DFT results

L10 FeNi [P4/mmm]
functional: GGA-PBEsol
remark: without LO-TO splitting
top optical phonon: 301 cm⁻¹

3C-carborundum [No. 216]
functional: MACE-MPA-0 (machine-learned potential)
remark: without LO-TO splitting
top optical phonon: 745 cm⁻¹
expt.: highest zone-centre phonon 797.5 cm⁻¹ (3C (zinc blende), 292 K, FTIR reflectance)

cubic Co-Ag compound CoAg₂ [No. 225]
functional: EAM (force field)
remark: without LO-TO splitting
top optical phonon: 216 cm⁻¹

trigonal palladium ditelluride (PdTe₂) [No. 164], external pressure of 2 GPa
functional: r²SCAN
remark: without LO-TO splitting
top optical phonon: 183 cm⁻¹

WTiO4 [I-4m2], +1% biaxial strain in the (001) plane
functional: GGA-PBE
remark: without LO-TO splitting
top optical phonon: 562 cm⁻¹

MoNbN2 [P4/mmm]
functional: RPBE
remark: without LO-TO splitting
top optical phonon: 419 cm⁻¹

orthorhombic W-Mo compound WMo [No. 65], (100) biaxial strain, ε = -2%
functional: GGA-PBEsol
remark: without LO-TO splitting
top optical phonon: 275 cm⁻¹

monoclinic titanium orthosilicate (TiSiO₄) [No. 4]
functional: SevenNet-0 (machine-learned potential)
remark: without LO-TO splitting
top optical phonon: 1120 cm⁻¹